## Mn2O3(OH) (P21/m), pH: 13
a Pourbaix diagram (r2SCAN+U, with tabulated energies of ions and oxides) results
driving force to decompose in water at pH 13 and 1.23 V: 0.03 eV per atom
share of its atoms other than O and H that dissolve or leave as gas at pH 13 and 1.23 V: 0.0 %
volume of the solids with oxygen that it turns into at pH 13 and 1.23 V, over its own: 0.9

## CaFeO3 (Imma, no. 74)
r2SCAN+U results
net moment: 0.80 μB per atom